Simulation summary

We ran LDA on the (010) face of GaAlAs$_2$ (Cm, #8) (film thickness 6.0 Å) and found that its computed band gap E$_g$ is 0.86 eV. We ran LDA on the (11$\bar{2}$0) face of titanium monosulfide (TiS) (P$\bar{6}$m2, #187) (film thickness 9.6 Å) and found that its computed band gap E$_g$ is 0.00 eV. We ran HSE06@PBE on the (010) face of Cd$_2$ZnTe$_3$ (Imm2, #44) (film thickness 6.7 Å) and found that its computed band gap E$_g$ is 2.28 eV. We ran PBE on the (001) face of CoGa$_2$ (P4/mmm, #123) (film thickness 17.1 Å) and found that its computed band gap E$_g$ is 0.00 eV. We ran PBE0@PBE on the (010) surface of GaAl2AsSb2 (Imm2) (19.1 Å film) and found that its computed band gap E$_g$ is 1.77 eV. We ran r²SCAN+D3(BJ)-ATM on the (010) surface of Ta2O5 (Cmmm) (19.5 Å film) and found that its computed band gap E$_g$ is 1.42 eV. Measurements on Ta2O5 (phase not stated) find a band gap of 4.0 eV (n-type). We ran HSE06@PBE on a two-dimensional crystal of WSeTe (P$\bar{3}$m1, #164) (3 ML) and found that its computed band gap E$_g$ is 0.87 eV. When the (100) face of InGaP$_2$ (Pmn2$_1$, #31) (film thickness 8.0 Å) is calculated with PBEsol, the computed band gap E$_g$ is 1.27 eV. When InGaP2 (phase not stated) is measured, the band gap is 1.83 eV (p-type). When HgZn$_7$Se$_7$S (Pm, #6) is calculated with HSE06@PBE, the computed band gap E$_g$ is 1.53 eV. We ran LDA on Ni$_3$Zn$_2$Ga (P4/mmm, #123) and found that its computed band gap E$_g$ is 0.00 eV. We ran PBE on the (11$\bar{2}$0) face of lanthanum yttrium oxide (LaYO$_3$) (P3m1, #156) (film thickness 5.7 Å) and found that its computed band gap E$_g$ is 2.44 eV. When the (111) surface of K (Im-3m) (16.8 Å film) is calculated with PBE, the computed band gap E$_g$ is 0.00 eV. Measurements on bulk K (Im-3m) find a band gap of 0 eV (a metal, no gap).